Q: What does DFT-LDA give for tetragonal In$_{2}$Ba$_{2}$O$_{5}$ in P4/mmm?
A: The computed smallest direct gap is 0.953 eV.
Measurements on In2Ba2O5 (Ima2) find an optical gap of 2.94 eV (at an unstated temperature, by diffuse reflectance spectroscopy, on a polycrystal).